{"formula": "3R-MoSe2", "sg": "R3m", "xc": "optB86b-vdW", "calculated density [g/cm3]": 6.85, "energy relative to the most stable decomposition products [meV/atom]": -267, "experimental value": "MoSe2 (hexagonal, P63/mmc): density 6.9 g/cm³ (298 K)"}
{"formula": "rhombohedral RbLuS2", "sg": "R-3m, #166", "xc": "HSE06", "theoretical energy gap [eV]": 3.29, "experimental value": "RbLuS2 (R-3m): band gap 4.0 eV (doped, band edge in photoluminescence excitation)"}